Benchmark for C2H4N3O4PZn (Pca21)

Volume. Calculations give 10.41 Å³/atom with r²SCAN+rVV10. Measurements give 10.77 Å³/atom (296 K, diffraction).